Simulation summary

DFT (r2SCAN) predicts that AuNiO2 (R-3m) has a formation energy of -0.78 eV per atom.

DFT (r2SCAN) gives TaSnSe$_{2}$ (P$\bar{6}$m2, #187) an a of 3.440 Å, a c lattice constant of 9.226 Å, a mass per unit volume of 8.037 g cm⁻³ and an avg. NN distance r$_{NN}$ of 2.679 Å.

DFT (r2SCAN) gives LaYAgMg (P4mm, #99) a calculated band-gap energy of 0.00 eV.

DFT (PBEsol) gives CrFe$_{2}$Pd$_{2}$ (I4/mmm, #139) (remark: doubtful) a bulk elastic modulus of 190 GPa.

PBEsol+DMFT gives MnTe (Cmc21) (+2.4% biaxial strain in the (100) plane) a calculated band-gap energy of 2.41 eV. In the lab, unstrained MnTe (NiAs type, P63/mmc) shows a band gap of 1.3 eV.

DFT (r2SCAN) predicts that CuSnSb (F$\bar{4}$3m, #216) (remark: doubtful) has a largest normal-mode wavenumber at the simulation cell's Brillouin-zone center of 130.8 cm^-1.

DFT (PBEsol) predicts that KNbO$_{3}$ (Amm2, #38) (-2.4% biaxial strain in the (001) plane) has a lowest optical-branch frequency at the BZ center (negative for an imaginary mode) of 175.9 cm^-1, a relative permittivity ε$_{r}$ (electronic contribution, averaged over directions) of 5.413 and a zero-frequency electronic refractive index (directional average) of 2.327. In the lab, unstrained KNbO3 (Amm2) shows an electronic permittivity of 4.69 and a refractive index of 2.3.

DFT (PBEsol) gives Cu$_{2}$NiZrO$_{4}$ (P2/m, #10) (remark: doubtful) a m$_{e}$* of 1.18 mₑ.

r2SCAN+D3(BJ)-ATM predicts that MoNbCN (P2$_{1}$/m, #11) has a V/N of 10.8 Å^3/atom.

DFT (PBEsol) predicts that SnGe$_{2}$N$_{4}$ (Imma, #74) (remark: doubtful) has a relative permittivity ε$_{r}$ (electronic contribution, averaged over directions) of 7.549, a directionally averaged lattice thermal conductivity κ$_{L}$ at 300 K of 26.24 W/(m K), a lattice thermal conductivity (κ$_{xx}$ + κ$_{yy}$ + κ$_{zz}$)/3 at 300 K with one isotope per element of 27.40 W/(m K) and a zero-frequency electronic refractive index (directional average) of 2.748.

DFT-LDA predicts that HfSn3S3Se5 (P3m1) has a m$_{e}$* of 0.45 mₑ.

HISS gives B-Ta2O5 (C2/c) (-1% biaxial strain in the (001) plane) a calculated direct band gap of 5.859 eV. In the lab, unstrained Ta2O5 (Amm2) shows a band gap of 4.0 eV (powder, diffuse reflectance).

DFT (PBEsol) gives Li$_{2}$ZnSiTe$_{4}$ (I$\bar{4}$2m, #121) (remark: doubtful) a directionally averaged hole effective mass (harmonic mean) of 0.823 mₑ.

hybrid DFT (HSE06) predicts that Ti3Fe2Ga3 (P-62m) has a N(E) within ~0.2 eV of E$_{F}$ of 0.557 states/eV per atom, an arithmetic mean of the Voigt and Reuss shear moduli of 86.39 GPa, a polycrystalline Young's modulus (Hill) of 218.6 GPa, an elastic stiffness coefficient c$_{11}$ of 268.1 GPa, an elastic stiffness coefficient c$_{12}$ of 116.1 GPa and an elastic stiffness coefficient c$_{13}$ of 89.30 GPa.

r2SCAN+SOC predicts that TiNb2Si2C5 (P3m1) has a V/N of 12.4 Å^3/atom.

RS-DDH gives Cd2SeTe (I-42d) a calculated direct band gap of 1.410 eV.

PBEsol+DMFT predicts that hexagonal MnCoGe (P6$_{3}$/mmc, #194) has a max. long-lived d moment (PM state) of 3.137 μ_B and a largest instantaneous d-electron local moment of 3.379 μ_B.

DFT (PBEsol) gives Y$_{8}$Si$_{5}$C (I$\bar{4}$, #82) (-1.2% biaxial strain in the (001) plane) a V/N of 21.9 Å^3/atom.

DFT (PBEsol) predicts that Y$_{2}$Ga$_{2}$AlN$_{5}$ (R3m, #160) has a V/N of 13.7 Å^3/atom.

rVV10 gives Co$_{3}$NiF$_{4}$Br$_{4}$ (Cm, #8) a total magnetic moment per atom of 0.92 μ_B/atom.

DFT (r2SCAN) predicts that TaMo$_{2}$Si$_{2}$C$_{5}$ (P3m1, #156) has a formation energy of 0.08 eV per atom.

vdW-DF predicts that TaRuCu$_{2}$ (I4/mmm, #139) has a N(E) within ~0.2 eV of E$_{F}$ of 0.416 states/eV per atom and an average v$_{F}$ of 4.327 10⁵ m/s.

r2SCAN+rVV10 gives TaVGe (P$\bar{6}$2m, #189) a formation energy of -0.45 eV per atom.

optB88-vdW gives tetragonal scheelite BiVO$_{4}$ (-1.5% biaxial strain in the (110) plane) a V/N of 13.1 Å^3/atom. In the lab, unstrained BiVO4 (Pbcn) shows a volume of 13.46 Å³/atom (diffraction).

PET-OMAD-S (machine-learned potential) predicts that ordered MoSi$_{0.5}$Ge$_{0.5}$ (P2/m, #10) has a lowest optical-branch frequency at the BZ center (negative for an imaginary mode) of -148.8 cm^-1.

DFT (PBEsol) predicts that AlNb$_{4}$ (I4/m, #87) has a N(E) within ~0.2 eV of E$_{F}$ of 1.198 states/eV per atom, an elastic stiffness coefficient c$_{11}$ of 209.4 GPa, an elastic stiffness coefficient c$_{12}$ of 143.1 GPa, an elastic stiffness coefficient c$_{13}$ of 133.9 GPa, an elastic stiffness coefficient c$_{33}$ of 208.9 GPa and an elastic stiffness coefficient c$_{44}$ of 59.41 GPa.

DFT-LDA gives In$_{3}$As$_{2}$N (I$\bar{4}$m2, #119) a formation energy of -0.04 eV per atom.

DFT (PBEsol) gives Y$_{2}$Cu$_{3}$In (Cm, #8) a lowest optical-branch frequency at the BZ center (negative for an imaginary mode) of 87.81 cm^-1, an electron-phonon coupling parameter of 0.603 and an electronic mean free path ℓ at 300 K of 3.335 nm.

rSCAN predicts that MgHfRuPt (F$\bar{4}$3m, #216) has a V/N of 16.2 Å^3/atom.

TM gives MgBeSi$_{2}$As$_{4}$ (I$\bar{4}$, #82) (remark: doubtful: it includes the strain energy of another functional's geometry) a formation energy of -0.20 eV per atom.

HISS predicts that TiW$_{2}$O$_{8}$ (P$\bar{3}$m1, #164) (on the lattice of HfW2O8) has a calculated direct band gap of 4.682 eV.

DFT (PBEsol) gives RbLiTeBr6 (P312) (remark: without LO-TO splitting) a maximum zone-center phonon frequency (no LO-TO splitting) of 261 cm^-1.